How well do first-principles methods describe 3R-NbS2 (R3m)?

Bulk modulus. Experiment gives 57 GPa (3-layer polytype, powder X-ray diffraction in a diamond anvil cell to 14 GPa). Calculations give 48 GPa with r2SCAN+D4, 52.86 GPa with r2SCAN+D3(BJ), 61.94 GPa with DFT (LDA), 51 GPa with r2SCAN+rVV10, 56.51 GPa with PBE+D3(BJ), 53.8 GPa with rev-vdW-DF2, 44.53 GPa with optPBE-vdW, 63.76 GPa with HSE06+D3(BJ) and 51.4 GPa with rVV10.

Highest zone-center phonon (calculated without LO-TO splitting). In the lab it is 450 cm⁻¹ (3-layer polytype, Raman spectroscopy). Calculations give 369.5 cm⁻¹ with rVV10, 375.9 cm⁻¹ with optB88-vdW, 409.8 cm⁻¹ with HSE06+D3(BJ) and 391.9 cm⁻¹ with r2SCAN+D3(BJ).

Debye temperature. In the lab it is 361 K (3-layer polytype, powder, calorimetric, relaxation calorimetry). Calculations give 323 K with r2SCAN+rVV10.

Lattice constant a. Experiment gives 3.33 Å (rhombohedral), 3.3 Å (3R), 3.333 Å (3-layer polytype, powder X-ray diffraction) and 3.34 Å. Calculations give 3.322 Å with rev-vdW-DF2, 3.332 Å with r2SCAN+D3(BJ) and 3.299 Å with PBE+D3(BJ).

Lattice constant c. Experiment gives 17.91 Å (rhombohedral), 17.891 Å (rhombohedral), 17.81 Å (rhombohedral) and 17.92 Å (3R). Calculations give 18.06 Å with rev-vdW-DF2, 17.64 Å with PBE+D3(BJ) and 18.18 Å with r2SCAN+D3(BJ).

Density. In the lab it is 4.4 g/cm³ (rhombohedral, 298 K) and 4.54 g/cm³. Calculations give 4.4 g/cm³ with r2SCAN+rVV10, 4.51 g/cm³ with rev-vdW-DF2, 4.36 g/cm³ with r2SCAN+D4, 4.55 g/cm³ with vdW-DF3-opt2, 4.5 g/cm³ with optB86b-vdW, 4.473 g/cm³ with r2SCAN+D3(BJ), 4.703 g/cm³ with PBE+D3(BJ), 4.6 g/cm³ with vdW-DF-cx and 4.2 g/cm³ with DFT (r2SCAN).